Computed values

When unstrained SnO (P4/nmm) is measured, the volume is 17.46 Å³/atom (diffraction). PBE+D3(BJ) gives romarchite (stannous oxide) (+1% biaxial strain in the (001) plane) a volume of 17.7 Å³/atom.

vdW-DF-cx predicts that LiSbTe2 (space group P-3m1) (-1% uniaxial strain along [0001]) has a volume of 28.0 Å³/atom.

EAM (force field) predicts that L12 Fe3Ni has a volume of 11.6 Å³/atom.

rev-vdW-DF2 predicts that ordered AgTa0.5Nb0.5O3 (space group R3) (+2% biaxial strain in the (0001) plane) has a volume of 12.5 Å³/atom.